DFT results

1. scheelite-type hafnium germanate, (001) biaxial strain, ε = +2.4%: mBJ calculated energy gap 5.9 eV
2. Ba$_{2}$Hg (space group I4/mmm, No. 139): HSE06 calculated energy gap 0.0 eV
3. ordered Ge$_{0.75}$Si$_{0.25}$ (space group Pmma, No. 51), (010) plane strained biaxially by +3%, remaining dimensions unchanged: GFN1-xTB (tight binding) calculated energy gap 0.0 eV
4. LiSi$_{2}$P$_{3}$ (space group Imm2, No. 44): SOGGA11-X calculated energy gap 2.6 eV
5. NbPd$_{2}$ (space group C2/m, No. 12): HSE06 calculated energy gap 0.0 eV
6. Be$_{4}$SO$_{3}$ (space group Amm2, No. 38), (001) biaxial strain, ε = -2%: HISS calculated energy gap 4.8 eV
7. lanthanum vanadate (space group I4$_{1}$/a, No. 88), at 1.5 GPa: r²SCANh+SOC calculated energy gap 4.4 eV [expt.: LaVO4 (monoclinic monazite, P21/c) at ambient pressure: band gap = 3.5 eV (powder)]
8. ordered Al$_{1.5}$Ga$_{0.5}$SbBi (space group Fmm2, No. 42), [010] axis strained uniaxially by -3%: HSE06 calculated energy gap 0.7 eV
9. ordered Co$_{2}$NiAl$_{0.5}$In$_{2.5}$ (space group I4/mmm, No. 139): HSEsol calculated energy gap 0.0 eV
10. In$_{2}$N (space group R$\bar{3}$m, No. 166), same cell size and shape as Sc$_{2}$N: SCAN+rVV10 calculated energy gap 0.0 eV
11. lead hafnate (space group R3m, No. 160): HSE12s calculated energy gap 4.3 eV [expt.: PbHfO3 (perovskite, Pbam): band gap = 3.4 eV (optical measurement)]
12. ordered Hf$_{0.75}$Ti$_{0.25}$O$_{2}$ (space group C2/m, No. 12): RS-DDH calculated energy gap 4.5 eV
13. Na$_{2}$CaGeCl$_{6}$ (space group R3, No. 146): vdW-DF-C09 calculated energy gap 4.0 eV
14. beta-silicon nitride (space group P6$_{3}$/m, No. 176): r2SCAN calculated energy gap 5.0 eV [expt.: Si3N4 (amorphous): band gap = 5.0 eV (298 K)]
15. GeSi$_{2}$ (space group Imma, No. 74), (001) biaxial strain, ε = -2%: HSE06 calculated energy gap 0.8 eV
16. NbPt$_{2}$ (space group Immm, No. 71), +3% strain along the [010] axis, no transverse cell relaxation: HSE06 calculated energy gap 0.0 eV
17. VWMo$_{2}$S$_{6}$Se$_{2}$ (space group P1, No. 1): HSE06+D3(BJ) calculated energy gap 0.0 eV
18. Mg$_{2}$Hg$_{4}$Se$_{5}$S (space group Cm, No. 8), (100) biaxial strain, ε = +0.75%: HSE06 calculated energy gap 1.1 eV
19. ZnSiPAs (space group I2$_{1}$2$_{1}$2$_{1}$, No. 24): rev-vdW-DF2 calculated energy gap 1.2 eV
20. SrIn$_{2}$I$_{4}$ (space group C2/m, No. 12), (010) biaxial strain, ε = -0.8%: rev-vdW-DF2 calculated energy gap 2.3 eV
21. Zr$_{3}$FeRh$_{2}$ (space group P4/mmm, No. 123): HSE03 calculated energy gap 0.0 eV
22. CsRbAuSb (space group P2$_{1}$/m, No. 11), same cell size and shape as CsRbAgSb: HSE06 calculated energy gap 1.5 eV
23. RhNiAl$_{2}$ (space group Cm, No. 8): TPSS calculated energy gap 0.0 eV
24. ordered VSe$_{0.75}$S$_{1.25}$ (space group Cm, No. 8): LDA calculated energy gap 0.0 eV